Simulation summary

Compound  Symmetry  measured  Method  Volume [Å³/atom]
UTe2I2  C2/m  -  r2SCAN+rVV10  38.7
NpRbCsCl6  P-31c  -  r2SCAN+rVV10  35.3
K6Na2MnW6O24·12H2O  R-3m  volume = 11.97 Å³/atom (diffraction)  r2SCAN+U  12.0
κ-Mo4Hf9Si  -  -  r2SCAN  19.9